Computed values

With PBE0, we obtain for CuAgAl2Se4 (I-4) a theoretical band gap of 2.6 eV.

With HSE06@PBE, we obtain for a thin (001)-oriented layer of ordered Hf0.5Zr0.5O2 (film thickness ca. 8 Å, Miller indices {101} referred to the underlying tetragonal lattice) a theoretical band gap of 5.1 eV.

Calculations on the (110) facet of stishovite (SiO2) (5.9 Å thick film) with PBE+D3(BJ) yield a theoretical band gap of 4.0 eV. When bulk SiO2 (P42/mnm) is measured, the optical gap is 8.75 eV (single crystal, 290 K, optical absorption threshold).

Calculations on ordered InSe0.75S0.25 (R3m) with r2SCAN+rVV10 yield a theoretical band gap of 0.8 eV.